Calculated properties

Crystal	Symmetry	System	Theory	Remark	Calculated smallest direct gap [eV]	experiment
Hf3Si3N8	R3	on the lattice of Ge3Si3N8	RPBE	-	2.119	-
strontium titanate	P4mm	-	GW (G0W0@PBE)	-	3.785	SrTiO3 (Pm-3m): smallest direct gap = 3.74 eV (photoelectrolysis quantum efficiency)
1T-HfS2	P-3m1	-1.5% biaxial strain in the (0001) plane	PBE0	-	3.442	-
ZrMoO5	Pm	+1% biaxial (010) strain at constant perpendicular cell length	revPBE	-	1.471	-
ordered ZnS0.5Se0.5	P3m1	P = 0.5 GPa	GGA-PBE	-	1.611	-
ordered MgS0.5Se0.5	P-4m2	-0.5% axial strain in the [110] direction	PBE0@PBE	-	4.483	-
alpha-PbO2-type tin dioxide	Pbcn	-	HSE06	-	3.019	SnO2 (Pbcn): band gap = 3.74 eV (film, optical transmission)
NaN3	C2/m	at 6 GPa	GW (G0W0@PBE)	-	8.086	-
Na3TaNb2O9	P-3m1	at 15 GPa	GGA-PBE	-	2.195	-
gallium nitride	-	+4.5% biaxial (0001) strain at constant perpendicular cell length	HSE06@PBE	-	2.141	unstrained GaN (P63mc): band gap = 3.44 eV (direct)
6H-silicon carbide	-	-1% (0001) biaxial strain	HSE06@PBE	-	4.148	unstrained SiC (cubic, F-43m): smallest direct gap = 6.0 eV (300 K)
Au3PS4	Pmn2_1	-	HSE06	-	2.225	-
Li6MgCl8	Fm-3m	-	LDA	-	6.053	-
MgCuP	Pnma	+2% (100) biaxial strain	WC	doubtful: the gap is so narrow that the bands may be crossed or inverted	0.534	-
ordered In0.4Al0.6As	R3m	+3% biaxial (0001) strain at constant perpendicular cell length	LAK	-	0.986	-
lithium bismuthate	R-3c	+1% (0001) biaxial strain	mBJ	-	1.089	unstrained LiBiO3 (Pccn): optical gap = 1.8 eV (diffuse reflectance)
GeBi2Te4	-	nanosheet, biaxially strained in plane by +1.5%	HSE06	-	0.764	-
lithium hexafluoroarsenate	R-3	shear strain of +2.25% between the [11-20] and [1-100] directions	mBJ	-	8.005	-
ordered LiTa0.5Nb0.5O3	R3	-0.75% (0001) biaxial strain	GGA-PBE	-	3.586	-
ordered AgCl0.5Br0.5	Amm2	-	GGA-PBEsol	-	1.381	-
ordered Hg0.4Zn0.6S0.8Se0.2	Imm2	shear strain of +3% between the [100] and [010] directions	mBJ	-	1.708	-
Cd6SSe5	P3m1	-	HSEsol	-	1.517	-
TaNbO5	P2/m	-	HSE06@PBE	-	4.324	-
luzonite Ga0.75Al0.25As	-	-	HSE06+D3(BJ)-ATM	-	1.640	Ga0.75Al0.25As (alloy, F-43m): band gap = 1.81 eV (film, 300 K, direct, reflectivity)